## orthorhombic TaNb$_{3}$N$_{4}$ (#35)
SevenNet-l3i5 (machine-learned potential) results
formation enthalpy: -1.13 eV per atom

## tetragonal VNb (#129)
LDA results
remark: without LO-TO splitting
ω$_{max}$(Γ): 268 cm^-1

## orthorhombic Li$_{2}$CdGeSe$_{2}$Te$_{2}$ (#42), (010) in-plane biaxial strain of +1%
LDA results
V/N: 26.2 Å³/atom

## L21 CrCo$_{2}$Al, (001) in-plane biaxial strain of +2%
r²SCAN results
lowest zone-centre optic mode frequency (negative when imaginary): 232.6 cm^-1

## CaZrTeO6 (P312)
HISS+SOC results
calculated energy gap: 5.49 eV

## Nb3Al2 (P4/mbm)
HSE results
formation enthalpy: -0.38 eV per atom

## NiAu3 (P4/mmm), -1.5% biaxial strain in the (001) plane
rev-vdW-DF2 results
calculated energy gap: 0.00 eV

## rhombohedral LaSc$_{3}$O$_{6}$ (#148)
GGA-PBEsol results
C33: 188.3 GPa
C44: 50.12 GPa
ν$_{H}$: 0.292
longitudinal sound velocity v$_{l}$ (polycrystalline): 7.120 km/s
v$_{t}$ (polycrystal): 3.858 km/s
elastic Debye temperature θ$_{D}$: 534.5 K

## trigonal RbKSeS (#156)
GGA-PBEsol results
V/N: 33.2 Å³/atom

## monoclinic At$_{2}$Cl (#5), lattice fixed to that of At$_{2}$Br
HSE06+D3(BJ) results
calculated energy gap: 1.19 eV

## tetragonal Ga$_{4}$PAs$_{2}$Sb (#82), -3% uniaxial strain parallel to [110]
r²SCAN results
calculated energy gap: 0.71 eV

## orthorhombic B$_{2}$NP (#31)
GGA-PBEsol results
lowest zone-centre optic mode frequency (negative when imaginary): 208.0 cm^-1
isotropic average of the lattice thermal conductivity tensor at 300 K: 79.45 W m-1 K-1
lattice thermal conductivity (κ$_{xx}$ + κ$_{yy}$ + κ$_{zz}$)/3 at 300 K with one isotope per element: 84.42 W m-1 K-1

## orthorhombic Ca$_{2}$Al$_{2}$O$_{5}$ (#46)
rigid-ion Morse (force field) results
V/N: 11.2 Å³/atom

## SnGeSeTe (R3m), +1.5% biaxial strain in the (0001) plane
r²SCAN results
ε$_{zz}$ (z normal to the (0001) plane): -1.916 %

## orthorhombic MnReGa$_{2}$Si$_{2}$ (#74)
HSE results
remark: doubtful: it includes the strain energy of another functional's geometry
enthalpy of mixing ΔH$_{mix}$ from the P4/nmm end members ReGaSi and MnGaSi: 8.274 meV atom⁻¹

## Ba2TiTaO6 (P4/mmm)
PBEsol+U results
V/N: 13.2 Å³/atom

## tetragonal Ag$_{2}$HgSiO$_{4}$ (#121)
HSE results
remark: doubtful
calculated direct band gap: 1.453 eV

## AgTeO (P1)
GGA-PBEsol results
V/N: 19.4 Å³/atom

## rhombohedral LaCuGa$_{2}$ (#166)
AM05 results
DOS near E$_{F}$ (about ±0.2 eV): 0.528 states/eV per atom
mean magnitude of the group velocity on the Fermi surface: 4.822 10⁵ m/s

## tetragonal WRuNi$_{2}$ (#139)
LDA (VWN) results
DOS near E$_{F}$ (about ±0.2 eV): 1.085 states/eV per atom
mean magnitude of the group velocity on the Fermi surface: 2.473 10⁵ m/s

## orthorhombic CaGaSi (#47), lattice fixed to that of SrGaSi
rVV10 results
DOS near E$_{F}$ (about ±0.2 eV): 0.398 states/eV per atom

## monoclinic InGaB$_{2}$N$_{3}$Sb (#8)
r²SCAN results
DOS near E$_{F}$ (about ±0.2 eV): 0.165 states/eV per atom

## monoclinic Nb$_{10}$SnPb (#12), -2.25% uniaxial strain parallel to [100]
r²SCAN results
distance from niobium to the furthest atom in its first coordination sphere: 3.555 angstrom
avg. transverse strain ε$_{T}$: 0.832 %

## tetragonal TaPd (#129), -0.8% uniaxial strain parallel to [100]
HISS results
V/N: 16.2 Å³/atom

## scheelite-type BaMoO$_{4}$ (#88), +2.4% uniaxial strain parallel to [100]
DD-r²SCANH results
calculated energy gap: 7.00 eV
measured: unstrained BaMoO4 (I41/a): band gap 4.43 eV (Urbach fit of absorption edge)

## Sr2CAs2BrI (Cm)
r²SCAN results
calculated density: 3.918 g/cm^3
mean nearest-neighbour distance: 2.516 angstrom
cell length a: 9.206 angstrom
b lattice parameter: 5.524 angstrom
cell parameter along the c axis: 9.421 angstrom
β angle of the conventional unit cell: 105.8 deg

## trigonal In$_{6}$As$_{5}$N (#157), (10-10) in-plane biaxial strain of -0.5%
CHGNet 0.3.0+D3(BJ) (machine-learned potential) results
remark: without LO-TO splitting
ω$_{max}$(Γ): 357 cm^-1

## cubic Pt$_{6}$AuAs (#225), lattice fixed to that of Pt$_{6}$AuSb
HISS results
DOS near E$_{F}$ (about ±0.2 eV): 0.628 states/eV per atom

## CrNb2CN2 (Immm), +3% biaxial strain in the (010) plane
PBEsol+DMFT results
maximum dynamically screened moment of a d shell in the paramagnetic state: 2.376 Bohr magnetons
maximum short-time (τ = 0) d-shell moment: 2.824 Bohr magnetons

## tetragonal Ga$_{4}$NP$_{2}$Sb (#115)
GGA-PBEsol results
incompressibility: 86 GPa

## KTlGe2Br6 (R3)
MACE-MPA-0 (machine-learned potential) results
V/N: 38.7 Å³/atom

## Ga3Al2BAs6 (P3m1), +1.6% biaxial strain in the (0001) plane
GGA-PBEsol results
V/N: 21.7 Å³/atom